First-principles data

| crystal | space group | system | method | result | measured |
|---|---|---|---|---|---|
| MoFeIr2 | P4/mmm | +2.4% uniaxial strain along [001] | r2SCAN | lattice constant a 3.756 Å; lattice constant c 3.864 Å; density 16.34 g/cm³; mean distance to the nearest neighbour 2.656 Å; shortest distance from Mo to its first shell of neighbours 2.656 Å; longest distance from Mo to its first shell of neighbours 2.694 Å | - |
| C12H16Cl4N2O6Pt | No. 2 | under an applied pressure of 8 GPa | r2SCAN+D3(BJ) | lattice constant a 6.559 Å; lattice constant b 7.619 Å; lattice constant c 8.054 Å; density 2.936 g/cm³; mean distance to the nearest neighbour 1.215 Å; shortest distance from C to its first shell of neighbours 1.074 Å | C12H16Cl4N2O6Pt (P-1): a = 6.955, b = 8.519, c = 8.979 Å (173 K, X-ray diffraction, on the paper's own axes) |
| Ag2ZnSiS2Te2 | No. 42 | - | HSE06 | lattice constant a 7.874 Å; lattice constant b 8.359 Å; lattice constant c 12.36 Å; density 5.132 g/cm³; mean distance to the nearest neighbour 2.386 Å | - |
| Ag9InSn2 | No. 187 | (0001) in-plane biaxial strain of -1.5% | r2SCAN | lattice constant a 3.025 Å; lattice constant c 28.66 Å; density 9.670 g/cm³; mean distance to the nearest neighbour 2.908 Å; shortest distance from Sn to its first shell of neighbours 3.025 Å; longest distance from Sn to its first shell of neighbours 3.078 Å | - |
| TaNbVN3 | P3m1 | +0.5% biaxial strain in the (0001) plane | r2SCAN | lattice constant a 2.905 Å; lattice constant c 8.392 Å; density 9.928 g/cm³; mean distance to the nearest neighbour 2.167 Å; shortest distance from N to its first shell of neighbours 2.119 Å; longest distance from N to its first shell of neighbours 2.224 Å | - |
| 6R-tantalum diselenide | - | (0001) in-plane biaxial strain of +0.5% | r2SCAN+D3(BJ) | lattice constant a 3.483 Å; lattice constant c 37.79 Å; density 8.503 g/cm³; mean distance to the nearest neighbour 2.593 Å; shortest distance from Se to its first shell of neighbours 2.589 Å; longest distance from Se to its first shell of neighbours 2.599 Å | unstrained TaSe2 (6R, R3m): a = 3.456 Å; unstrained TaSe2 (α): density = 8.6 g/cm³ |
| LaYAg3Zn | Cm | -1% biaxial strain in the (100) plane | r2SCAN | lattice constant a 10.78 Å; lattice constant b 4.613 Å; lattice constant c 7.114 Å; density 7.639 g/cm³; mean distance to the nearest neighbour 2.834 Å; shortest distance from Zn to its first shell of neighbours 2.638 Å | - |
| Fe5Si | P-3m1 | - | PBEsol | lattice constant a 3.926 Å; lattice constant c 4.810 Å; density 7.948 g/cm³; mean distance to the nearest neighbour 2.402 Å; shortest distance from Fe to its first shell of neighbours 2.400 Å; longest distance from Fe to its first shell of neighbours 2.406 Å | - |